Simulation summary

With GGA-PBE, we obtain for wurtzite GaAs [P63mc] a V/N of 24 A^3/atom. Experimentally, GaAs (F-43m) has a volume of 22.59 Å³/atom (diffraction).
Calculations on FeCo₂Sn₃ [No. 65] (under uniaxial strain of -1% in the [100] direction) with GGA-PBEsol yield an average DOS within approximately ±0.2 eV of the Fermi level of 1.037 states/eV per atom, a spin polarisation near the Fermi level of -61.49 %, a maximum local spin moment of 1.384 μB, an energy difference ΔE with respect to the unstrained lattice of 1.007 meV per atom and an applied uniaxial stress (σ > 0 for tension) of -1.911 GPa.
Calculations on a sheet of ZrS2 (+2% biaxial strain in its plane) with GGA-PBEsol yield an E_vac − E_VBM of 6.5 eV.
Calculations on 4H-SiC (under biaxial strain of -3.6% in the (0001) plane) with GGA-PBE yield a me* of 0.35 m_e. In experiments on unstrained SiC (4H, P63mc), the electron mass is 0.36 m_e (300 K).
Calculations on B1 YSe with DFT-LDA yield an average DOS within approximately ±0.2 eV of the Fermi level of 0.475 states/eV per atom and an average vF of 8.729 10⁵ m/s.
With GGA-PBE, we obtain for RuCu₂Al [No. 216] a mass density of 8.135 g/cm^3, an average distance from each atom to its closest neighbor of 2.567 Å, a lattice constant a of 5.928 Å and a mean bond length between the Ru site and its 8 nearest neighbours of 2.567 Å.
With LAK, we obtain for Lu₂ScNb [No. 25] (in the Y₂ScNb lattice) a calculated band gap of 0.0 eV.
With RPBE, we obtain for MgSiN₂ [No. 156] a calculated band gap of 1.3 eV. In the lab, MgSiN2 (wurtzite-type superstructure, orthorhombic, Pna21) shows a band gap of 5.6 eV (powder, X-ray absorption and emission spectroscopy).